When SrCa2ZnO4 (space group Cmcm) is calculated with r2SCAN meta-GGA, the band gap pressure coefficient is 46.3 meV/GPa, the calculated volume deformation potential of the band gap a_V is -4.93 eV, the calculated hydrostatic deformation potential of the lowest direct gap (dE/d ln V) is -4.93 eV and the inverse volume compressibility is 107 GPa. When orthorhombic barium cerate (space group Pnma) is calculated with r2SCAN meta-GGA, the band gap pressure coefficient is 10.8 meV/GPa, the calculated volume deformation potential of the band gap a_V is -1.30 eV, the calculated hydrostatic deformation potential of the lowest direct gap (dE/d ln V) is -1.30 eV and the inverse volume compressibility is 120 GPa. When BiMg2GaO6 (space group R3) is calculated with r2SCAN meta-GGA, the band gap pressure coefficient is 33.0 meV/GPa, the calculated volume deformation potential of the band gap a_V is -5.39 eV, the calculated hydrostatic deformation potential of the lowest direct gap (dE/d ln V) is -5.52 eV and the inverse volume compressibility is 163 GPa. When Fr2ZnS2 (space group Ibam) is calculated with r2SCAN+rVV10, the band gap pressure coefficient is 157 meV/GPa, the calculated volume deformation potential of the band gap a_V is -3.84 eV, the calculated hydrostatic deformation potential of the lowest direct gap (dE/d ln V) is -4.27 eV and the inverse volume compressibility is 24.4 GPa. We ran r2SCAN+rVV10 on spinel Y2MgSe4 and found that its band gap pressure coefficient is -23.3 meV/GPa, its calculated volume deformation potential of the band gap a_V is 1.36 eV, its calculated hydrostatic deformation potential of the lowest direct gap (dE/d ln V) is 1.36 eV and its inverse volume compressibility is 58.1 GPa. When Ga2GeO5 (space group Pnnm) is calculated with r2SCAN meta-GGA, the band gap pressure coefficient is 36.2 meV/GPa, the calculated volume deformation potential of the band gap a_V is -4.83 eV, the calculated hydrostatic deformation potential of the lowest direct gap (dE/d ln V) is -4.83 eV and the inverse volume compressibility is 133 GPa. When MnFeO(BO3) (space group Pnma) is calculated with r2SCAN+U, the band gap pressure coefficient is -18.7 meV/GPa, the calculated volume deformation potential of the band gap a_V is 2.80 eV, the calculated hydrostatic deformation potential of the lowest direct gap (dE/d ln V) is 2.81 eV, the d ln M/d ln V is 0.13 and the inverse volume compressibility is 150 GPa. We ran r2SCAN+rVV10 on AlPSe (space group C2/m) and found that its band gap pressure coefficient is -101 meV/GPa, its calculated volume deformation potential of the band gap a_V is 1.68 eV, its calculated hydrostatic deformation potential of the lowest direct gap (dE/d ln V) is 1.58 eV and its inverse volume compressibility is 16.6 GPa. We ran r2SCAN meta-GGA on KAsO2 (space group Pbcm) and found that its band gap pressure coefficient is -117 meV/GPa, its calculated volume deformation potential of the band gap a_V is 2.50 eV and its inverse volume compressibility is 21.5 GPa. When C18H18N8NiO2 (space group P-1) is calculated with r2SCAN+rVV10, the band gap pressure coefficient is -163 meV/GPa, the calculated volume deformation potential of the band gap a_V is 1.84 eV, the calculated hydrostatic deformation potential of the lowest direct gap (dE/d ln V) is 1.89 eV and the inverse volume compressibility is 11.3 GPa. When AuInZrS3 (space group Cmcm) is calculated with r2SCAN meta-GGA, the band gap pressure coefficient is -14.7 meV/GPa, the calculated volume deformation potential of the band gap a_V is 0.82 eV, the calculated hydrostatic deformation potential of the lowest direct gap (dE/d ln V) is 3.91 eV and the inverse volume compressibility is 55.4 GPa. When Fe3TeO8 (space group P2) is calculated with r2SCAN+U, the band gap pressure coefficient is 8.8 meV/GPa, the calculated volume deformation potential of the band gap a_V is -1.68 eV, the calculated hydrostatic deformation potential of the lowest direct gap (dE/d ln V) is -2.07 eV, the d ln M/d ln V is 0.17 and the inverse volume compressibility is 191 GPa. Experiment gives TlInTe2 (I4/mcm) a bulk modulus of 19.4 GPa (tetragonal TlSe-type (B37), powder, high-pressure synchrotron XRD). When tetragonal thallium indium ditelluride is calculated with r2SCAN+rVV10, the band gap pressure coefficient is -177 meV/GPa, the calculated volume deformation potential of the band gap a_V is 4.69 eV, the calculated hydrostatic deformation potential of the lowest direct gap (dE/d ln V) is 2.98 eV and the inverse volume compressibility is 26.5 GPa. When EuCuSF (space group P4/nmm) is calculated with r2SCAN meta-GGA, the band gap pressure coefficient is 37.3 meV/GPa, the calculated volume deformation potential of the band gap a_V is -2.86 eV, the calculated hydrostatic deformation potential of the lowest direct gap (dE/d ln V) is -2.89 eV, the d ln M/d ln V is 0.02 and the inverse volume compressibility is 76.6 GPa. We ran r2SCAN+rVV10 on Ca(H2SO4)2(HSO4)2 (space group P-1) and found that its band gap pressure coefficient is 102 meV/GPa, its calculated volume deformation potential of the band gap a_V is -1.61 eV, its calculated hydrostatic deformation potential of the lowest direct gap (dE/d ln V) is -1.54 eV and its inverse volume compressibility is 15.8 GPa. We ran r2SCAN meta-GGA on Li2EuSiO4 (space group P3121) and found that its band gap pressure coefficient is -10.5 meV/GPa, its calculated volume deformation potential of the band gap a_V is 1.03 eV, its calculated hydrostatic deformation potential of the lowest direct gap (dE/d ln V) is 1.03 eV, its d ln M/d ln V is 0.01 and its inverse volume compressibility is 97.4 GPa.